DFT results

Formula & Space group & Method & Cell volume per atom [Å³ per atom] & experiment \\
\hline
Tl2S & P-3m1 & r2SCAN+rVV10 & 30 & volume 28.71 Å³/atom (diffraction) \\
V6O2N & P-31m & DFT-r2SCAN & 10 & - \\
Pd4Pb5 & R3m & r2SCAN+rVV10 & 23 & - \\
MoGa4 & Im-3m & DFT-r2SCAN & 20 & - \\
La3CuBeS6 & P63 & DFT-r2SCAN & 25 & - \\
W2B & I4/mcm & DFT-PBE & 12 & volume 12.26 Å³/atom (diffraction) \\
SrAl2Se4 & Cccm & r2SCAN+rVV10 & 27 & - \\
CsAuF6 & P3m1 & DFT-r2SCAN & 21 & - \\
Pd6Ge2P & P3 & DFT-r2SCAN & 15 & - \\
FeN & P63mc & DFT-r2SCAN & 11 & FeN (F-43m): volume 9.99 Å³/atom (diffraction) \\
Zr3Co2RuSb3 & I-4m2 & DFT-r2SCAN & 19 & - \\
USiAs & P21/m & DFT-r2SCAN & 21 & - \\